First-principles data

Q: What does DFT-r2SCAN give for ThBi₂ in No. 129?
A: The calculated VBM–CBM gap is 0.00 eV.

Task: estimate the DFT-PBEsol result for CdHgSeTe in P3m1.
Answer: cell volume per atom 31.6 Å³ per atom

Task: estimate the vdW-DF-C09 result for Ga2InSbAs2 in P3m1.
Answer: calculated VBM–CBM gap 0.00 eV

Task: estimate the WC result for γ-CuI in F-43m.
Answer: calculated VBM–CBM gap 0.96 eV
As measured, it has a band gap of 2.95 eV.

Q: What does GLLB-SC give for GeSi₃O₈ in No. 150 (+1% biaxial strain in the (0001) plane)?
A: The calculated minimum direct band gap is 7.921 eV.

Task: estimate the PBE+U result for Ca₂MnNiO₅ in No. 46.
Answer: total magnetic moment per atom 0.11 μB per atom

Task: estimate the DFT-PBEsol result for SnGeO₄ in No. 14 (+1.6% biaxial strain in the (001) plane, other dimensions held) (remark: without LO-TO splitting).
Answer: highest phonon wavenumber at q = 0 (without LO–TO splitting) 659 cm-1

Task: estimate the PW91 result for NbN in Fm-3m.
Answer: cell volume per atom 10.8 Å³ per atom
As measured, it has a volume of 10.47 Å³/atom (diffraction).

Q: What does DFT-PBEsol give for Hf₃TiS₈ in No. 121 (at 6 GPa)?
A: The unit cell dimension a is 5.999 Å, the length of lattice vector c is 12.38 Å, the density ρ is 6.258 g/cc, the mean nearest-neighbour (NN) spacing is 2.400 Å, the shortest center-to-vertex distance in the Hf coordination polyhedron is 2.460 Å and the longest center-to-vertex distance in the Hf coordination polyhedron is 2.603 Å.

Task: estimate the DFT-r2SCAN result for Hf₂CSi in No. 166 (at 4 GPa).
Answer: average DOS within approximately ±0.2 eV of the Fermi level 0.319 states/eV per atom

Q: What does DFT-PBEsol give for MnFeCo₃Ni₃ in No. 115?
A: The unit cell dimension a is 3.511 Å, the length of lattice vector c is 6.873 Å, the density ρ is 9.088 g/cc, the mean nearest-neighbour (NN) spacing is 2.443 Å, the shortest center-to-vertex distance in the Ni coordination polyhedron is 2.452 Å and the longest center-to-vertex distance in the Ni coordination polyhedron is 2.483 Å.

Q: What does DFT-PBEsol give for a sheet of SnSSe (+1.6% biaxial strain in its plane)?
A: The me* is 0.34 mₑ.

Q: What does MACE-MPA-0 (machine-learned potential) give for InGaAl2N4 in Pm?
A: The cell volume per atom is 12.1 Å³ per atom.

Task: estimate the DFT (LDA) result for cubic SrF2 in Fm-3m.
Answer: cell volume per atom 15.2 Å³ per atom
In experiments on it, the volume is 16.26 Å³/atom (diffraction).

Q: What does DFT-PBE give for Al₃InP₄ in No. 215?
A: The calculated minimum direct band gap is 1.789 eV.

Task: estimate the PW91 result for Al3AsSb2 in P3m1 (remark: doubtful: it includes the strain energy of another functional's geometry).
Answer: formation energy per atom -0.29 eV atom⁻¹

Q: What does MACE-MPA-0 (machine-learned potential) give for CsAuBr₂Cl in No. 8 (+3.38% shear strain between [100] and [010])?
A: The elastic strain energy is 0.168 meV per atom and the τ_shear is 0.062 GPa.

Task: estimate the DFT-r2SCAN result for CoNiPAs in No. 25.
Answer: cell volume per atom 12.9 Å³ per atom

Q: What does DFT-PBEsol give for Cd₄HgS₅ in No. 82?
A: The cell volume per atom is 24.8 Å³ per atom.

Task: estimate the DFT-PBEsol result for GdAg₃B in No. 221 (on the lattice of GdRh3B).
Answer: total magnetic moment per atom 1.45 μB per atom

Q: What does SCC-DFTB (tight binding) give for 4H diamond (carbon)?
A: The cell volume per atom is 5.6 Å³ per atom.
In the lab, C (Fd-3m) shows a volume of 5.67 Å³/atom (313 K, diffraction).

Task: estimate the PET-OMAD-S (machine-learned potential) result for PtNi₃GeSi₃ in No. 6 (+2% uniaxial strain along [100]).
Answer: cell volume per atom 13.0 Å³ per atom

Q: What does PET-OMat-S (machine-learned potential) give for YAlO3 in R-3c (+3.38% shear strain between [0001] and [1-100])?
A: The elastic strain energy is 3.990 meV per atom and the τ_shear is 3.671 GPa.

Q: What does SevenNet-l3i5 (machine-learned potential) give for InTlBi₂ in No. 156?
A: The lowest zone-center optical phonon frequency (negative if imaginary) is 16.97 cm-1.

Task: estimate the DFT-r2SCAN result for trinickel boride in No. 62 (+2.4% uniaxial strain along [010], other dimensions held).
Answer: average DOS within approximately ±0.4 eV of the Fermi level 0.856 states/eV per atom, elastic strain energy 5.395 meV per atom and uniaxial stress (tension positive) 7.663 GPa

Task: estimate the DFT-PBEsol result for Au3InSb in P2/m (+1.5% uniaxial strain along [001]) (remark: doubtful).
Answer: elastic strain energy 0.797 meV per atom

Q: What does DFT-r2SCAN give for a 2D sheet of GeCrTe₃?
A: The maximum local spin moment is 3.028 Bohr magnetons.

Q: What does DFT-PBEsol give for zinc metastannate in No. 155?
A: The bulk modulus K is 171 GPa.

Q: What does r2SCAN+D3(BJ) give for metatelluric acid in No. 19 (-2.25% biaxial strain in the (001) plane, other dimensions held)?
A: The mean nearest-neighbour (NN) spacing is 1.321 Å, the shortest center-to-vertex distance in the H coordination polyhedron is 0.986 Å and the longest center-to-vertex distance in the H coordination polyhedron is 1.008 Å.

Task: estimate the DFT (LDA) result for In2AlGaN3As in Amm2.
Answer: cell volume per atom 15.5 Å³ per atom

Task: estimate the DFT-PBEsol result for Mg3ZnGe2Si2N8 in P1.
Answer: calculated VBM–CBM gap 3.12 eV

Q: What does HSE06@PBE give for bismuth tribromide in No. 162?
A: The calculated minimum direct band gap is 3.322 eV.